Calculated properties

We ran DFT-HSE06 on a neutral Sr vacancy (site 2 of 3) in Sr3CaFe4O12 (space group P4/mmm) (40-atom cell, from the pure elements) (remark: doubtful: it includes the strain energy of another functional's geometry) and found that its formation energy E_f is 9.3 eV. When CoCuO3 (space group R-3, no. 148) is calculated with HISS, the calculated band gap is 0.0 eV. We ran CAM-B3LYP on S substituting for O in NiO (space group R-3m) (1 in 14) and found that its net magnetic moment of the simulation cell (spin only) is 0.000 Bohr magnetons and its maximum local spin moment is 1.708 Bohr magnetons. When FeCo4Pd3Pt3Cu (space group Pm) is calculated with DFT-HSE06 (remark: doubtful: the cell isn't fully relaxed), the cell volume per atom is 14 Å³/atom. We ran N12 on a Sr(Ba) center in BaCaZn (space group P4/mmm, no. 123) (12.5% Sr) and found that its N(E) within ~0.4 eV of E_F is 0.941 states/eV per atom. When ordered Ta0.6Nb0.4C (space group Immm, no. 71) is calculated with BEEF-vdW, the N(E) within ~0.4 eV of E_F is 0.349 states/eV per atom. We ran DFT (LDA) on a (001)-oriented film of Ir2NiGe4 (about 11 Å thick (on the ordered crystal's own axes), with Pt for the outermost Ir) and found that its electron work function is 5.0 eV. We ran DFT-PBEsol on a neutral H vacancy (site 2 of 3) in RbCaH6N3 (space group C2/c) (44-atom cell) and found that its mean outward displacement of first-shell atoms from the defect site is 0.094 Å and its largest atomic shift in the host crystal is 0.757 Å. We ran DFT-r2SCAN on a Co(Ni) center (site 1 of 2) in Hf2TiPd2Ni2Sb4 (space group P1, no. 1) (1 in 6) and found that its substitution energy is 0.4 eV. We ran PET-OMat-S (machine-learned potential) on MgZrSb (space group I4/mmm, no. 139) and found that its lowest optical phonon frequency at Γ (imaginary shown as negative) is 87.86 cm⁻¹. We ran PBEsol+DMFT on RbMnO2 (space group P-1, no. 2) (remark: not the ground state) and found that its maximum long-time d-shell magnetic moment in the paramagnetic phase is 3.885 Bohr magnetons and its instantaneous d-shell moment (maximum over sites) is 3.970 Bohr magnetons. We ran DFT-r2SCAN on a Va(Zn)^× center (14-fold site) in TiAu2Zn2 (space group Cmcm, no. 63) (30-atom cell) and found that its N(E) within ~0.4 eV of E_F is 0.483 states/eV per atom. When Sr2TiPtO6 (space group I4/m) is calculated with DFT-r2SCAN, the calculated band gap is 1.4 eV. We ran r2SCAN+SOC on the (001) surface of AuAlS2 (space group C2/c) (5.8 Å film) and found that its γ_surf is 0.3 J m⁻². We ran DFT-PBEsol on As substituting for Ga (site 1 of 2) in hexagonal Ga2S3 (space group P61) (1 in 12) and found that its substitution energy is 2.1 eV. When the (100) face of Fe2TlS2 (space group I4/mmm, no. 139) (3.6 Å film) is calculated with DFT-r2SCAN (remark: doubtful), the N(E) within ~0.2 eV of E_F is 0.869 states/eV per atom. When a Sb(As)^× center (site 1 of 2) in Ga7PAs2Sb4 (space group Imm2, no. 44) (28-atom cell) is calculated with DFT-r2SCAN, the mean outward displacement of first-shell atoms from the defect site is 0.122 Å and the largest atomic shift in the host crystal is 0.137 Å. When a F(i)^× center in ordered ZnS0.2Se0.6Te0.2 (space group Cm, no. 8) (30-atom cell, from the pure elements) is calculated with DFT-r2SCAN, the formation energy E_f is -2.2 eV. We ran AM05 on NaLiBeGeSe4 (space group I-4, no. 82) and found that its cell volume per atom is 23 Å³/atom. When a Ge(Ga) center in Ca3GaO (space group Pm-3m, no. 221) (1 in 8) is calculated with DFT-PBEsol (remark: doubtful), the N(E) within ~0.4 eV of E_F is 0.530 states/eV per atom. When a Cl(S) center (site 1 of 2) in ordered GeS0.25Se0.75 (space group Pm, no. 6) (1 in 4) is calculated with r2SCAN+rVV10, the calculated largest gap near E_F is 0.899 eV and the calculated electronic gap between occupied and empty levels is 0.000 eV. Measurements on GeS0.25Se0.75 (alloy, Pnma) find a band gap of 1.27 eV (nanostructure, diffuse reflectance). We ran DFT-r2SCAN on a Va(Hf)^× center in LaHfP2 (space group R-3m, no. 166) (28-atom cell) and found that its mean outward displacement of first-shell atoms from the defect site is 0.107 Å and its largest atomic shift in the host crystal is 0.117 Å. When CoIrPt4Al8 (space group C2/m, no. 12) is calculated with DFT-HSE06, the cell volume per atom is 15 Å³/atom. We ran DFT-PBEsol on the (110) face of Ti2Pt2GaSb (space group I-42d, no. 122) (4.3 Å film) and found that its γ_surf is 1.7 J m⁻².